According to DFT-r2SCAN, FePt2Ga (I4/mmm) has a net magnetic moment μ of 0.9 μ_B/atom.
According to SevenNet-0 (machine-learned potential), Hf5ZrN2 (C2, No. 5) has a formation energy of -1.0 eV per atom.
According to r²SCAN+D3(BJ), HfTe2I2 (P-1) has a harmonic mean of the directional hole effective masses of 0.931 mₑ.
At the DFT-PBEsol level, Ca2Ni6SiC (R-3m, No. 166) shows a mean atomic volume of 13 Å³ per atom.
At the DFT-PBEsol level, V8Pt (I4/mmm, No. 139) shows a mean atomic volume of 13 Å³ per atom.
At the AM05 level, AgCuAu2Sn2 (Immm, No. 71) (uniaxially strained by +1% along [100]) shows a mean atomic volume of 19 Å³ per atom.
According to MACE-MPA-0 (machine-learned potential), AlGaNb2O8 (Cm, No. 8) has a mean atomic volume of 13 Å³ per atom.
According to r²SCAN+rVV10, Ta4ReSe10 (Cm, No. 8) has a unit-cell edge length a of 18.83 Å, a lattice parameter b of 3.415 Å, a unit-cell edge length c of 10.20 Å, a density of 8.675 g cm⁻³, a mean NN distance of 2.558 Å and a β angle of the conventional unit cell of 97.23 deg.
At the GFN1-xTB (tight binding) level, Pb4CdSeTe4 (I4/mmm, No. 139) shows a Hill shear modulus of 30.69 GPa, a Young's modulus (Voigt–Reuss–Hill average) of 81.86 GPa, an elastic modulus C11 of 118.3 GPa, an elastic modulus C12 of 100.4 GPa, an elastic modulus C13 of 35.78 GPa and an elastic modulus C33 of 158.5 GPa.
At the PET-OMat-S (machine-learned potential) level, CoCu (P-3m1, No. 164) shows a lowest optical-branch frequency at the BZ center (negative for an imaginary mode) of 68.12 cm⁻¹.
According to PET-OMAD-S+D3(BJ) (machine-learned potential), LiHS (lithium hydrosulfide) (Pmc21, No. 26) has a mean atomic volume of 14 Å³ per atom. Experimentally, it has a volume of 15.81 Å³/atom (diffraction).
At the DFT-r2SCAN level, CaAu4Sn (F-43m, No. 216) shows a mean atomic volume of 21 Å³ per atom.
According to DFT-r2SCAN, Lu3AlO6 (R3) (at 9 GPa) has a mean atomic volume of 12 Å³ per atom.
According to PBEsol+D3(BJ), C15 LaIr2 has a K_0 of 211 GPa.
According to DFT-r2SCAN, TaZrTi2O8 (P422, No. 89) has a unit-cell edge length a of 5.010 Å, a unit-cell edge length c of 4.920 Å, a density of 6.667 g cm⁻³ and a mean NN distance of 1.954 Å.
According to DFT-r2SCAN, Zr3ScS4 (Pm-3m, No. 221) has a DOS within ~0.4 eV of E_F of 0.652 states/eV per atom.